Calculated properties

According to rigid-ion Morse (force field), MgSc$_{2}$O$_{4}$ [Cmcm, orthorhombic] (remark: without LO-TO splitting) has a highest zone-center phonon of 757 cm-1.
At the DFT (r2SCAN) level, MgZnTe2 [P-4m2] shows a mean lattice thermal conductivity at 300 K of 12.68 W/(m K), a lattice thermal conductivity across the c axis at 300 K of 13.24 W/(m K), a lattice thermal conductivity along the c axis at 300 K of 11.55 W/(m K) and a mean lattice thermal conductivity at 300 K with a single isotope of each element of 13.21 W/(m K).
At the DFT (LDA) level, cubic CaSiO3 perovskite [Pm-3m] (+2% uniaxial strain along [001], other dimensions held) (remark: without LO-TO splitting) shows a highest zone-center phonon of 754 cm-1.
According to hybrid DFT (HSE06), Sc2CuAl [P4/mmm] has a calculated band gap of 0.0 eV.
At the DFT (r2SCAN) level, Ca$_{2}$Mg$_{3}$InZn$_{6}$ [I4mm, tetragonal] shows a volume of 20 Å³/atom.
According to DFT (PBEsol), Rb$_{2}$MnBr$_{4}$ [I4/mmm, tetragonal] (remark: not the ground state) has a largest spin moment on one atom of 4.484 μB.
At the DFT (LDA) level, Sc$_{3}$NiCu$_{2}$ [Cmmm, orthorhombic] (remark: doubtful: it includes the strain energy of another functional's geometry) shows a formation energy of -0.3 eV/atom.
According to hybrid DFT (HSE06), InAlB2P4 [Pmm2] (at 5 GPa) has a volume of 16 Å³/atom.
At the optB88-vdW level, Pb2CdS2Se [P-3m1] shows a formation energy of -0.6 eV/atom.
At the HSEsol level, LuWO$_{4}$ [P2/c, monoclinic] (5 GPa) (remark: doubtful: the run may have ended in a false, metastable or unconverged electronic or spin state) shows a calculated band gap of 0.0 eV.
According to DFT (PBEsol), RbHgInF6 [P312] has an electron effective mass of 0.71 m_e.
At the HSE06+D3(BJ) level, TiZr$_{4}$S$_{3}$Se$_{7}$ [P3m1, trigonal] shows a formation energy of -1.6 eV/atom.
According to DFT (PBEsol), Pd$_{2}$ZnAl [P4/mmm, tetragonal] (in the unit cell of Pd$_{2}$AuAl) has a resistivity from phonons at 300 K (in the basal plane) of 15.16 μΩ cm, a resistivity from phonons at 300 K (along c) of 8.729 μΩ cm, an electron-phonon coupling constant λ of 0.583 and an electrons' mean free path at 300 K of 10.87 nm.
According to DFT (PBEsol), LaPd$_{2}$Pt$_{2}$Ag [Imm2, orthorhombic] (in the unit cell of SrPd$_{2}$Pt$_{2}$Ag) has a lowest optical phonon at the zone centre (negative if imaginary) of 59.98 cm⁻¹.
According to DFT (PBEsol), trigonal BaSi2 [P-3m1] has a resistivity times mean free path, ρλ (in the basal plane) of 18.32 10⁻¹⁶ Ω m² and a resistivity times mean free path, ρλ (along c) of 24.35 10⁻¹⁶ Ω m².
At the PET-OMat-S+D3(BJ) (machine-learned potential) level, AsSeBr [P2$_{1}$/m, monoclinic] shows a volume of 26 Å³/atom.
According to DFT (PBEsol), SrMgO$_{4}$ [C2, monoclinic] has a hole mass (harmonic mean over directions) of 1.796 m_e, a shear modulus (Hill average) of 38.55 GPa, a Young's modulus (Hill average) of 102.6 GPa, a Poisson's ratio (Hill average) of 0.330 and a longitudinal speed of sound in a polycrystal of 6.151 km/s.
According to PET-MAD-S 1.6+D3(BJ) (machine-learned potential), InGaO$_{3}$ [Cmc2$_{1}$, orthorhombic] has a volume of 12 Å³/atom. As measured, InGaO3 (P63/mmc) has a volume of 11.42 Å³/atom (diffraction).
According to vdW-DF2, Sc$_{4}$Al$_{3}$N$_{7}$ [R$\bar{3}$m, rhombohedral] (remark: doubtful: it includes the strain energy of another functional's geometry) has a formation energy of -1.6 eV/atom.
According to DFT (LDA), SnPbSi [P3m1, trigonal] has a density of states within about 0.2 eV of the Fermi level of 0.102 states/eV per atom, a shear modulus (Hill average) of 28.32 GPa, a Young's modulus (Hill average) of 71.59 GPa, an elastic constant C11 of 92.85 GPa, an elastic constant C12 of 32.58 GPa and an elastic constant C13 of 26.27 GPa.
According to DFT (LDA), potassium metatantalate [Pm$\bar{3}$m, cubic] (optimized from Pm-3m input geometry) has a volume of 12 Å³/atom. In the lab, it shows a volume of 12.69 Å³/atom (298 K, diffraction).
At the SevenNet-0 (machine-learned potential) level, LiGaS2 [I-42d] shows a volume of 20 Å³/atom. In experiments on LiGaS2 (Pna21), the volume is 20.01 Å³/atom (diffraction).
At the hybrid DFT (HSE06) level, In$_{3}$Al$_{2}$P$_{3}$As$_{2}$ [R3m, rhombohedral] (1.5 GPa) shows a change in volume of -1.991 %.
At the PET-OMAD-S (machine-learned potential) level, LaRuZn [P-6m2] shows a volume of 21 Å³/atom.